Calculated properties

Compound; Symmetry; Case; Theory; Energy of formation [eV per atom]; expt.
KIrS2; R-3m; -; r2SCANh; -0.93; -
orthorhombic VMo; No. 65; -; r2SCAN meta-GGA; -0.10; -
Ba3FeNb2O9; P-3m1; -; r2SCAN meta-GGA; -2.99; -
orthorhombic BaNiF4; No. 36; -; HSE06 hybrid DFT; -3.27; -
triclinic BaCaGdBiO6; No. 2; -; r2SCAN meta-GGA; -2.59; -
Heusler Ni2MnSn; No. 225; -; r2SCAN meta-GGA; -0.24; formation enthalpy -118.8 kJ/mol (298 K, direct reaction calorimetry)
rhombohedral LiBiTe2; No. 166; -; r2SCAN meta-GGA; -0.60; -
monoclinic ordered Ta0.5Nb0.5S2; No. 6; -; optB86b-vdW; -1.13; -
monoclinic SrMg11Zn12Se24; No. 6; -; HSEsol; -1.14; -
tetragonal Zr8NbSi7O32; No. 82; -; PBE0; -3.19; -
tetragonal TlAg2GaSe4; No. 82; -; r2SCAN meta-GGA; -0.40; -
orthorhombic Ba6Cd2In; No. 69; -; DFT-LDA; -0.28; -
Ti8ON; P4/mmm; -; r2SCAN meta-GGA; -0.95; -
cubic Ca6HfO8; No. 225; -; r2SCAN meta-GGA; -3.35; -
orthorhombic Tl2SnSe4; No. 40; -; r2SCAN meta-GGA; -0.39; -
orthorhombic ScNiZn; No. 63; -; r2SCAN meta-GGA; -0.48; -
monoclinic ZrFe2P12; No. 15; -; r2SCAN+rVV10; -0.46; -
Lu17Al6TcO36; P1; -; r2SCAN meta-GGA; -3.58; -
monoclinic Cu2HgSiSeS3; No. 8; -; r2SCAN meta-GGA; -0.46; -
NbBe8Sn3Si4As16; I-4; -; r2SCAN meta-GGA; -0.22; -
chalcopyrite CuInS2; -; nonmagnetic calculation; r2SCAN meta-GGA; -0.65; CuInS2 (I-42d): formation enthalpy -222 kJ/mol (give or take 0.034, from 902 to 1,110 K, by Knudsen-cell mass spectrometry)
monoclinic InSbSe; No. 11; -; r2SCAN+rVV10; -0.42; -
calcite (CaCO3); -; -; r2SCAN+rVV10; -2.47; formation enthalpy -1207 kJ/mol (marble (calcite), 298 K)
tetragonal BaGaAlS4; No. 125; -; r2SCAN meta-GGA; -1.56; -